Ge2SiN4 (Cc, #9), neutral Si antisite on the Ge site (Si_Ge) (site 2 of 2), supercell size: 28 atoms; PBEsol; calculated widest gap near the Fermi level: 2.532 eV; calculated gap between filled and empty levels: 2.532 eV
HfSi3O8 (C2/m), N substituting for O (site 1 of 3), 6.25% N; HSE06@PBE (remark: doubtful); calculated widest gap near the Fermi level: 3.377 eV
rutile MgF2; PBE; calculated widest gap near the Fermi level: 6.995 eV; calculated gap between filled and empty levels: 6.995 eV [experiment: band gap = 12.4 eV (reflectance)]
Zn2SSe (P3m1, #156), with +1% equibiaxial strain applied parallel to (0001); PBE; calculated widest gap near the Fermi level: 1.380 eV; calculated gap between filled and empty levels: 1.380 eV
SnSi4Ge5 (Imm2, #44), neutral Sn antisite on the Ge site (Sn_Ge) (site 1 of 5), supercell size: 30 atoms; HSE06; calculated widest gap near the Fermi level: 0.686 eV; calculated gap between filled and empty levels: 0.686 eV
SnSiO4 (P2_1, #4); HSE06@PBE; calculated widest gap near the Fermi level: 4.502 eV; calculated gap between filled and empty levels: 4.502 eV
InGa2P2As (I-4m2, #119), Ge-on-As substitution (Ge_As), substituted fraction x = 1/5; PBE; calculated widest gap near the Fermi level: 0.459 eV; calculated gap between filled and empty levels: 0.000 eV
WSeTe (P3m1, #156); HSE06@PBE; calculated widest gap near the Fermi level: 0.944 eV; calculated gap between filled and empty levels: 0.944 eV
gallium aluminum arsenide (Ga2AlAs3) (P2_1, #4), neutral Al antisite on the As site (Al_As) (next to 1 Al and 3 Ga), supercell size: 24 atoms; r2SCAN (remark: doubtful: the moment doesn't fit the electron count, so bands are partly filled on this k-mesh); calculated widest gap near the Fermi level: 0.407 eV; calculated gap between filled and empty levels: 0.000 eV
LiGaSSe (P3m1, #156); PBE; calculated widest gap near the Fermi level: 0.881 eV; calculated gap between filled and empty levels: 0.881 eV
MgHgSe2 (R3m); HSE06@PBE; calculated widest gap near the Fermi level: 1.189 eV; calculated gap between filled and empty levels: 1.189 eV
PtSSe, neutral vacant Se site (Va_Se) in a sheet, supercell size: 36 atoms; PBEsol; calculated widest gap near the Fermi level: 0.875 eV; calculated gap between filled and empty levels: 0.875 eV
wurtzite AlN, neutral vacant Al site (Va_Al), +2.4% biaxial strain in the (0001) plane, 48-atom supercell; HSE06@PBE; calculated widest gap near the Fermi level: 2.876 eV; calculated gap between filled and empty levels: 1.179 eV; net spin moment of the cell: 3 μB; largest spin moment on one atom: 0.218 μB [experiment: undoped AlN (P63mc): band gap = 6.28 eV]
rhombohedral LaAlO3 (R-3c); PBE; calculated widest gap near the Fermi level: 4.058 eV; calculated gap between filled and empty levels: 4.058 eV [experiment: band gap = 5.6 eV (perovskite)]
InAlPSb (R3m, #160), S-on-Sb substitution (S_Sb), substituted fraction x = 1/7; PBE; calculated widest gap near the Fermi level: 0.403 eV; calculated gap between filled and empty levels: 0.000 eV
indium gallium aluminum nitride (In3Ga2AlN6) (P3m1, #156), Fe-on-Ga substitution (Fe_Ga) (site 2 of 2), substituted fraction x = 1/6; PBE0; calculated widest gap near the Fermi level: 1.885 eV; calculated gap between filled and empty levels: 1.885 eV; net spin moment of the cell: 5 μB; largest spin moment on one atom: 3.760 μB
Ge3Si3N8 (R3, #146), neutral Ge antisite on the Si site (Ge_Si), supercell size: 28 atoms; PBE0; calculated widest gap near the Fermi level: 5.052 eV; calculated gap between filled and empty levels: 5.052 eV
gallium aluminum nitride (GaAlN2) (P3m1, #156), Mn-on-Al substitution (Mn_Al) (site 2 of 3), substituted fraction x = 1/12; PBE0 (remark: doubtful); calculated widest gap near the Fermi level: 1.979 eV
tungsten molybdenum oxide (WMoO6) (P4cc, #103); PBE+U; calculated widest gap near the Fermi level: 1.061 eV; calculated gap between filled and empty levels: 1.061 eV
Y2PF3 (Cmmm, #65), Si-on-P substitution (Si_P), substituted fraction x = 1/4; optB88-vdW; calculated widest gap near the Fermi level: 0.534 eV; calculated gap between filled and empty levels: 0.534 eV
gamma-Ge3N4 (Fd-3m, #227), In-on-Ge substitution (In_Ge) (4-fold site), doped with 8.33% indium; PBEsol (remark: doubtful: the moment doesn't fit the electron count, so bands are partly filled on this k-mesh); calculated widest gap near the Fermi level: 1.751 eV; calculated gap between filled and empty levels: 0.000 eV
scandium aluminum phosphide (ScAlP2) (P3m1, #156), Si-on-P substitution (Si_P) (next to 1 Al and 3 Sc), doped with 5.56% silicon; HSE06 (remark: doubtful); calculated widest gap near the Fermi level: 0.965 eV
zirconium tin sulfide (ZrSnS4) (P-3m1, #164), As-on-S substitution (As_S) (site 2 of 4), substituted fraction x = 1/24; PBE+D3(BJ) (remark: doubtful: the moment doesn't fit the electron count, so bands are partly filled on this k-mesh); calculated widest gap near the Fermi level: 0.370 eV; calculated gap between filled and empty levels: 0.000 eV
WMoS3Se (P3m1, #156), neutral vacant S site (Va_S) (site 2 of 6), supercell size: 36 atoms; HSE06@PBE; calculated widest gap near the Fermi level: 0.974 eV; calculated gap between filled and empty levels: 0.974 eV